Computed values

In<sub>6</sub>WO<sub>12</sub> in R-3, No. 148 (+2% axial strain in the [11-20] direction) was studied in r²SCAN, where its calculated smallest direct gap equals 2.692 eV.

Pt3IrGe2Si2 in Pm (+3% biaxial strain in the (010) plane) was studied in GGA-PBEsol, where its lattice constant a equals 5.756 Å, its lattice constant b equals 3.493 Å, its lattice constant c equals 6.208 Å, its density equals 13.02 g/cm³, its mean distance to the nearest neighbour equals 2.457 Å and its shortest distance from Ir to its first shell of neighbours equals 2.410 Å.

Within GGA-PBEsol, RbTlPtI6 in F-43m is found to have an energy of formation of -0.77 eV/atom.

Within GGA-PBE, TaGe2 in I4/mmm (on the lattice of WGe2) (remark: doubtful: differences from other cells or methods may come from unequal k-meshes, smearings or other settings) is found to have a lowest optical phonon at the zone centre (negative if imaginary) of 186.2 cm⁻¹.

Ba<sub>2</sub>SrWO<sub>6</sub> in R-3, No. 148 was studied in GGA-PBEsol, where its static permittivity equals 31.5.

cinnabar-type CdTe ((10-10) biaxial strain, ε = +3%) was studied in bond-order (force field), where its volume equals 30.9 Å³/atom. As measured, unstrained CdTe (F-43m) has a volume of 34.01 Å³/atom (diffraction).

MnCoNi<sub>6</sub> in C2/m, No. 12 (+1% biaxial strain parallel to (001), zero out-of-plane strain) was studied in GGA-PBE, where its density of states within about 0.2 eV of the Fermi level equals 1.313 states/eV per atom, its spin polarisation near the Fermi level equals -66.16 %, its largest spin moment on one atom equals 3.318 μB, its energy relative to the unstrained cell equals 2.889 meV/atom and its mean in-plane stress, positive in tension equals 4.027 GPa.

Ba<sub>2</sub>InTaO<sub>6</sub> in P4/mmm, No. 123 was studied in HSEsol, where its calculated band gap equals 1.78 eV.

Within HSE, V2STe2 in P-6m2 (spins ferromagnetic) is found to have a calculated band gap of 0.00 eV.

In<sub>4</sub>SbBi<sub>3</sub> in Pmma, No. 51 (+2.25% shear, axes [100] and [001]) was studied in GGA-PBE, where its mean distance to the nearest neighbour equals 3.106 Å, its shortest distance from Sb to its first shell of neighbours equals 3.069 Å and its longest distance from Sb to its first shell of neighbours equals 3.071 Å.

Within r²SCAN, an isolated sheet of C (-0.8% in-plane biaxial strain) is found to have an energy relative to the unstrained cell of 4.723 meV/atom and a mean in-plane stress, positive in tension of -3.575 N/m.

FePt<sub>3</sub> in P4/mmm, No. 123 (+2.25% biaxial strain parallel to (001), zero out-of-plane strain) was studied in GGA-PBEsol, where its net moment equals 0.00 μB/atom. As measured, unstrained FePt3 (disordered fcc, Fm-3m) has a saturation moment per atom of 1 μB (disordered by cold working, low temperature).

Within rev-vdW-DF2, BePbF<sub>4</sub> in Pnma, No. 62 is found to have a volume of 14.6 Å³/atom. Measurements on it find a volume of 12.91 Å³/atom (diffraction).

MnFe<sub>3</sub> in C2/m, No. 12 was studied in MEAM (force field) (remark: doubtful), where its bulk modulus equals 163 GPa.

Within GGA-PBE, MnFe<sub>2</sub> in P-3m1, No. 164 ((0001) biaxial strain, ε = -1.5%) is found to have a calculated band gap of 0.00 eV.

Within GGA-PBEsol, SiO2 in Ima2 (+2.25% biaxial strain in the (100) plane) is found to have a longest distance from O to its first shell of neighbours of 1.622 Å and a strain normal to the (100) plane of -2.263 %.

Within GGA-PBE, Sc<sub>2</sub>InN<sub>3</sub> in I4/mmm, No. 139 (-2.25% axial strain in the [001] direction) is found to have an energy relative to the unstrained cell of 5.104 meV/atom and a uniaxial stress, positive in tension of -6.089 GPa.

Within PET-OMAD-S (machine-learned potential), an isolated sheet of ordered GaSe<sub>0.5</sub>S<sub>0.5</sub> is found to have a lowest optical phonon at the zone centre (negative if imaginary) of 55.89 cm⁻¹.

Within GFN1-xTB (tight binding), ordered Ga<sub>0.5</sub>Al<sub>0.5</sub>As in P3m1, No. 156 ((0001) biaxial strain, ε = +4.5%) is found to have a volume of 24.4 Å³/atom.

Within GGA-PBEsol, SrV<sub>2</sub>As<sub>2</sub> in P-3m1, No. 164 is found to have a volume of 20.3 Å³/atom.

ordered In<sub>0.75</sub>Al<sub>0.25</sub>P<sub>0.5</sub>As<sub>0.5</sub> in Pmm2, No. 25 (ordered Pmm2 structure) was studied in PET-OMat-S (machine-learned potential), where its volume equals 26.3 Å³/atom.

Within GGA-PBEsol, ZrSiO<sub>4</sub> in P2<sub>1</sub>/c, No. 14 is found to have a mean distance from the Si site to its 6 nearest neighbours of 1.820 Å.

An isolated sheet of BiSbTe<sub>3</sub> (uniaxial strain of -0.75% in the sheet plane, transverse to the shortest primitive vector) was studied in GGA-PBEsol, where its calculated smallest direct gap equals 0.970 eV.

Ga<sub>2</sub>AlSb<sub>3</sub> in I-4m2, No. 119 was studied in PBE0@PBE, where its calculated band gap equals 1.57 eV.